{"compound": "PtPdV6Si4", "space_group": "Pm", "system": "-2% uniaxial strain along [010]", "method": "PET-OMat-S (machine-learned potential)", "atomic volume [Å^3/atom]": 14}
{"compound": "orthorhombic PbHfO₃", "space_group": "No. 38", "method": "PET-MAD-S 1.6+D3(BJ) (machine-learned potential)", "atomic volume [Å^3/atom]": 14, "observed": "PbHfO3 (Pbam): volume 14.10 Å³/atom (100 K, diffraction)"}
{"compound": "trigonal AlBN₂", "space_group": "No. 156", "system": "+1.5% biaxial strain in the (0001) plane, other dimensions held", "method": "PBE0", "calculated direct band gap [eV]": 7.066}
{"compound": "tetragonal ZrPt₆Ag", "space_group": "No. 123", "system": "+2.4% biaxial strain in the (001) plane, other dimensions held", "method": "vdW-DF", "DOS within ~0.2 eV of EF [states/eV per atom]": 0.944}
{"compound": "tetragonal Mg₄Pt₃Al", "space_group": "No. 123", "method": "r2SCAN-L", "DOS within ~0.2 eV of EF [states/eV per atom]": 0.321}
{"compound": "triclinic CF₅NS₂", "space_group": "No. 2", "method": "HSE06+D3", "calculated direct band gap [eV]": 4.829}
{"compound": "orthorhombic NaLi₂AgI₄", "space_group": "No. 40", "method": "PBEsol", "electron band mass [m_0]": 0.28}
{"compound": "BaSrZrTaO6", "space_group": "I-4m2", "method": "r2SCAN", "cell length a [angstrom]": 5.825, "c lattice constant [angstrom]": 8.245, "mass density [g cm⁻³]": 7.042, "mean nearest-neighbour (NN) spacing [angstrom]": 2.202}
{"compound": "rhombohedral LaMgPO", "space_group": "No. 166", "method": "PBEsol", "formation energy [eV per atom]": -2.1}
{"compound": "monoclinic CuWS₄", "space_group": "No. 13", "system": "at 2 GPa", "method": "r2SCAN+SOC", "DOS within ~0.4 eV of EF [states/eV per atom]": 0.470}
{"compound": "monoclinic RuO₄", "space_group": "No. 15", "method": "PET-OMat-S+D3(BJ) (machine-learned potential)", "atomic volume [Å^3/atom]": 16}
{"compound": "Ru7Ni", "space_group": "Fm-3m", "method": "PBEsol", "atomic volume [Å^3/atom]": 13}
{"compound": "Ti3Nb3CN5", "space_group": "P3m1", "method": "MACE-MPA-0 (machine-learned potential)", "remark": "without LO-TO splitting", "ω_max(Γ) [cm^-1]": 626}
{"compound": "tetragonal KTlCl₄", "space_group": "No. 88", "system": "+1.5% biaxial strain in the (100) plane", "method": "evGW@r2SCAN", "calculated direct band gap [eV]": 6.073}
{"compound": "trigonal C₆H₁₆ClN", "space_group": "No. 159", "system": "at 0.5 GPa", "method": "rVV10", "lowest q = 0 optical phonon frequency ν_opt (minus sign if imaginary) [cm^-1]": 54.02}
{"compound": "Na4CdAs2", "space_group": "R-3m", "system": "+2.4% biaxial strain in the (0001) plane, other dimensions held", "method": "r2SCAN", "directionally averaged hole effective mass (harmonic mean) [m_0]": 0.707, "energy difference ΔE with respect to the unstrained lattice [meV/atom]": 5.276, "mean in-plane normal stress in the tension-positive convention [GPa]": 1.183}
{"compound": "C20H18", "space_group": "C2", "system": "+2.4% biaxial strain in the (001) plane", "method": "HSE06+D3", "calculated E_gap [eV]": 4.0}
{"compound": "Bi3O4At", "space_group": "P4/mmm", "method": "LC-ωPBE", "strong optical absorption onset E_onset at 10 μm⁻¹ [eV]": 6.827, "reflectivity R(λ = 589 nm) [%]": 12.61, "589 nm refractive index": 2.101, "extinction coefficient at 589 nm": 0.000, "193 nm refractive index": 2.570, "extinction coefficient at 193 nm": 0.000}
{"compound": "α-Li₃N", "method": "AM05", "remark": "doubtful", "low-frequency dielectric constant": 11, "observed": "static permittivity 10.5 (in the basal plane, infrared reflectivity)"}
{"compound": "rhombohedral BaZrN₂", "space_group": "No. 166", "method": "BEEF-vdW", "remark": "without LO-TO splitting", "ω_max(Γ) [cm^-1]": 549}
{"compound": "rhombohedral InGaMgO₄", "space_group": "No. 160", "system": "-1.6% biaxial strain in the (0001) plane", "method": "PET-OMAD-S+D3(BJ) (machine-learned potential)", "energy difference ΔE with respect to the unstrained lattice [meV/atom]": 5.640, "mean in-plane normal stress in the tension-positive convention [GPa]": -4.931}
{"compound": "MoCr2Ge", "space_group": "Ama2", "system": "at 9 GPa", "method": "rMS-RPBEl", "calculated E_gap [eV]": 0.0}
{"compound": "orthorhombic TaNb₂MoW₁₂", "space_group": "No. 69", "system": "at 4 GPa", "method": "r2SCAN", "atomic volume [Å^3/atom]": 16}
{"compound": "orthorhombic LiMgFeO₃", "space_group": "No. 44", "system": "-1.5% uniaxial strain along [001]", "method": "PBEsol", "remark": "doubtful: it relaxed to a cell whose proportions differ from the given one's by over 8%", "atomic volume [Å^3/atom]": 9}